rhombohedral InGaSe3 (space group R32, no. 155) | MACE-MPA-0 (machine-learned potential) | G_H: 6.59 GPa | polycrystalline Young's modulus (Hill): 19.06 GPa | elastic constant C11: 84.47 GPa | elastic constant C12: 67.06 GPa | elastic constant C13: 36.43 GPa | elastic constant C33: 83.92 GPa
orthorhombic WMoN2 (space group Pmm2, no. 25) | PET-OMAD-S (machine-learned potential) | G_H: 116.9 GPa | polycrystalline Young's modulus (Hill): 314.8 GPa
cubic CdCuAl4O8 (space group F-43m, no. 216) | MACE-MPA-0 (machine-learned potential) | G_H: 67.61 GPa | polycrystalline Young's modulus (Hill): 178.8 GPa | elastic constant C11: 219.8 GPa | elastic constant C12: 141.9 GPa | elastic constant C44: 97.76 GPa | Poisson's ratio from the Hill-averaged bulk and shear moduli: 0.322
cubic CsSnI3 | PBE | G_H: 7.63 GPa | polycrystalline Young's modulus (Hill): 19.60 GPa | elastic constant C11: 35.67 GPa | elastic constant C12: 4.91 GPa | elastic constant C44: 4.57 GPa
2H-SiC (space group P63mc), started as wurtzite | Tersoff (force field) | G_H: 190.3 GPa | polycrystalline Young's modulus (Hill): 452.0 GPa | elastic constant C11: 505.8 GPa | elastic constant C12: 122.8 GPa | elastic constant C13: 94.48 GPa | elastic constant C33: 534.4 GPa; vs experimental value: SiC (phase not stated): shear modulus = 170 GPa (ceramic, sintered plate, average of nine points, ultrasonic pulse-echo); SiC (α, P63mc): Young's modulus = 414 GPa (ceramic)
tetragonal FeIr2Ni (space group P4/mmm, no. 123) | PET-OMat-S (machine-learned potential) (remark: not the ground state) | G_H: 124.3 GPa | polycrystalline Young's modulus (Hill): 317.1 GPa | elastic constant C11: 379.0 GPa | elastic constant C12: 159.5 GPa | elastic constant C13: 186.4 GPa | elastic constant C33: 299.9 GPa
wurtzite AlSb, in the GaSb lattice | PET-MAD-S 1.6+D3(BJ) (machine-learned potential) | G_H: 26.67 GPa | polycrystalline Young's modulus (Hill): 69.38 GPa | elastic constant C11: 97.01 GPa | elastic constant C12: 44.12 GPa | elastic constant C13: 31.37 GPa | elastic constant C33: 114.3 GPa; vs experimental value: unstrained AlSb (zincblende, F-43m): shear modulus = 31.1 GPa (isotropic polycrystal average), Young's modulus = 79.4 GPa (isotropic polycrystal average)
Hf3Mo2Ga3 (space group P63/mcm) | PET-OMat-S (machine-learned potential) | G_H: 70.42 GPa | polycrystalline Young's modulus (Hill): 181.3 GPa | elastic constant C11: 243.8 GPa | elastic constant C12: 134.2 GPa | elastic constant C13: 61.72 GPa | elastic constant C33: 279.4 GPa
cubic TiSiO4 (space group F-43m, no. 216) | PBE+U | G_H: 24.46 GPa | polycrystalline Young's modulus (Hill): 68.15 GPa | elastic constant C11: 127.3 GPa | elastic constant C12: 95.71 GPa | elastic constant C44: 32.82 GPa
orthorhombic ZrSiO4 (space group Cmmm, no. 65) | PET-MAD-S 1.6 (machine-learned potential) | G_H: 136.7 GPa | polycrystalline Young's modulus (Hill): 347.1 GPa; vs experimental value: ZrSiO4 (zircon, I41/amd): shear modulus = 109 GPa (single crystal, 298 K, isotropic average, nonmetamict), Young's modulus = 206 GPa
wurtzite ZnSe (space group P63mc, no. 186) | PBE | G_H: 26.86 GPa | polycrystalline Young's modulus (Hill): 69.59 GPa | elastic constant C11: 94.77 GPa | elastic constant C12: 42.21 GPa | elastic constant C13: 31.27 GPa; vs experimental value: ZnSe (F-43m): shear modulus = 28.9 GPa (polycrystal, ultrasonic pulse-echo overlap), Young's modulus = 67 GPa (polycrystal, standard CVD)
wurtzite AlN (space group P63mc) | PBE | G_H: 121.4 GPa | polycrystalline Young's modulus (Hill): 301.4 GPa | elastic constant C11: 375.2 GPa | elastic constant C12: 127.8 GPa | elastic constant C13: 97.55 GPa; vs experimental value: shear modulus = 137 GPa (ceramic, 298 K), Young's modulus = 300 GPa (wurtzite, ceramic), C11 = 410.5 GPa (single crystal, 300 K), C12 = 149 GPa (wurtzite, 298 K), C13 = 98.9 GPa (single crystal, ultrasonic pulse-echo)
W3NbGeSi7 (space group Cm) | PET-OMat-S (machine-learned potential) | G_H: 147.0 GPa | polycrystalline Young's modulus (Hill): 352.9 GPa | Poisson's ratio from the Hill-averaged bulk and shear moduli: 0.201 | speed of sound (longitudinal, polycrystalline): 6.631 km s⁻¹ | transverse elastic wave velocity in the polycrystal: 4.058 km s⁻¹ | Debye temperature from elastic constants: 551.2 K
trigonal SnBi2Sb2Te7 (space group P-3m1, no. 164) | PET-OMat-S+D3(BJ) (machine-learned potential) | G_H: 17.45 GPa | polycrystalline Young's modulus (Hill): 44.93 GPa | elastic constant C11: 64.09 GPa | elastic constant C12: 21.01 GPa | elastic constant C13: 28.06 GPa | elastic constant C33: 40.24 GPa
cubic CaMg4Sc (space group F-43m, no. 216) | MACE-MPA-0 (machine-learned potential) | G_H: 23.25 GPa | polycrystalline Young's modulus (Hill): 57.48 GPa | elastic constant C11: 61.70 GPa | elastic constant C12: 23.66 GPa | elastic constant C44: 26.58 GPa
beta-CuAlO2 | rigid-ion Morse (force field) (remark: doubtful: it relaxed to a cell whose proportions differ from the given one's by over 8%) | G_H: 50.15 GPa | polycrystalline Young's modulus (Hill): 138.7 GPa | Poisson's ratio from the Hill-averaged bulk and shear moduli: 0.383 | speed of sound (longitudinal, polycrystalline): 6.927 km s⁻¹ | transverse elastic wave velocity in the polycrystal: 3.020 km s⁻¹ | Debye temperature from elastic constants: 483.7 K
cubic HgAl2Se4 (space group Fd-3m, no. 227) | r2SCAN | G_H: 27.65 GPa | polycrystalline Young's modulus (Hill): 73.41 GPa | elastic constant C11: 87.92 GPa | elastic constant C12: 62.45 GPa | elastic constant C44: 46.15 GPa
monoclinic CPb3 (space group Pm, no. 6) | PET-OMAD-S (machine-learned potential) | G_H: 5.11 GPa | polycrystalline Young's modulus (Hill): 14.15 GPa
hexagonal InAlS3 (space group P63/mmc, no. 194) | PBE | G_H: 32.00 GPa | polycrystalline Young's modulus (Hill): 84.43 GPa | elastic constant C11: 114.1 GPa | elastic constant C12: 74.82 GPa | elastic constant C13: 43.75 GPa
antifluorite Na2O | PET-OMAD-S (machine-learned potential) | G_H: 29.86 GPa | polycrystalline Young's modulus (Hill): 74.42 GPa | elastic constant C11: 105.6 GPa | elastic constant C12: 20.48 GPa | elastic constant C44: 23.49 GPa | Poisson's ratio from the Hill-averaged bulk and shear moduli: 0.246
monoclinic WTi3Si2Ta2 (space group Pm, no. 6) | MACE-MPA-0 (machine-learned potential) | G_H: 48.34 GPa | polycrystalline Young's modulus (Hill): 131.3 GPa | Poisson's ratio from the Hill-averaged bulk and shear moduli: 0.359 | speed of sound (longitudinal, polycrystalline): 4.737 km s⁻¹ | transverse elastic wave velocity in the polycrystal: 2.224 km s⁻¹ | Debye temperature from elastic constants: 296.8 K
monoclinic In4GeO8 (space group C2/m, no. 12) | MACE-MPA-0 (machine-learned potential) | G_H: 40.75 GPa | polycrystalline Young's modulus (Hill): 103.8 GPa | Poisson's ratio from the Hill-averaged bulk and shear moduli: 0.274 | speed of sound (longitudinal, polycrystalline): 4.685 km s⁻¹ | transverse elastic wave velocity in the polycrystal: 2.615 km s⁻¹ | Debye temperature from elastic constants: 358.4 K
orthorhombic IrNiCu2Al4 (space group Pmmm, no. 47) | PET-OMat-S (machine-learned potential) | G_H: 51.42 GPa | polycrystalline Young's modulus (Hill): 138.3 GPa
Ge3Si (space group P-4m2) | vdW-DF | G_H: 42.92 GPa | polycrystalline Young's modulus (Hill): 102.7 GPa | elastic constant C11: 121.6 GPa | elastic constant C12: 13.86 GPa | elastic constant C13: 34.48 GPa | elastic constant C33: 97.65 GPa
AuGaTe2 (space group R3m) | PET-OMat-S (machine-learned potential) | G_H: 11.87 GPa | polycrystalline Young's modulus (Hill): 32.52 GPa | elastic constant C11: 64.54 GPa | elastic constant C12: 44.85 GPa | elastic constant C13: 22.66 GPa | elastic constant C33: 66.43 GPa
zinc-blende CdSe | PBE+D3(BJ) | G_H: 13.64 GPa | polycrystalline Young's modulus (Hill): 37.54 GPa | elastic constant C11: 60.23 GPa | elastic constant C12: 45.44 GPa | elastic constant C44: 20.54 GPa; vs experimental value: CdSe (F-43m): Young's modulus = 53 GPa (film, on GaSb (211)B substrate, nanoindentation); CdSe (P63mc): shear modulus = 15.29 GPa (polycrystal, 295 K, from pulse-echo speeds of sound)
wurtzite SiGe (space group P63mc) | optB88-vdW | G_H: 55.60 GPa | polycrystalline Young's modulus (Hill): 132.3 GPa
rhombohedral Mg2ScAl3O8 (space group R-3m, no. 166) | MACE-MPA-0 (machine-learned potential) | G_H: 88.12 GPa | polycrystalline Young's modulus (Hill): 225.9 GPa | elastic constant C11: 302.7 GPa | elastic constant C12: 115.1 GPa | elastic constant C13: 88.95 GPa | elastic constant C33: 362.6 GPa
monoclinic ZrGeO4 (space group P21/m, no. 11) | rigid-ion Morse (force field) (remark: doubtful: it relaxed to a cell whose proportions differ from the given one's by over 8%) | G_H: 57.41 GPa | polycrystalline Young's modulus (Hill): 152.8 GPa | Poisson's ratio from the Hill-averaged bulk and shear moduli: 0.331 | speed of sound (longitudinal, polycrystalline): 6.566 km s⁻¹ | transverse elastic wave velocity in the polycrystal: 3.300 km s⁻¹ | Debye temperature from elastic constants: 481.8 K
cuprite-type Au2O | r2SCAN | G_H: 4.97 GPa | polycrystalline Young's modulus (Hill): 14.70 GPa | elastic constant C11: 119.6 GPa | elastic constant C12: 111.5 GPa | elastic constant C44: 5.73 GPa
rhombohedral Al2AsSb (space group R3m, no. 160) | PET-MAD-S 1.6 (machine-learned potential) | G_H: 31.90 GPa | polycrystalline Young's modulus (Hill): 80.77 GPa | elastic constant C11: 103.2 GPa | elastic constant C12: 35.40 GPa | elastic constant C13: 30.75 GPa | elastic constant C33: 118.0 GPa
monoclinic TaNb3O8 (space group P2/m, no. 10) | SevenNet-l3i5 (machine-learned potential) | G_H: 72.31 GPa | polycrystalline Young's modulus (Hill): 194.0 GPa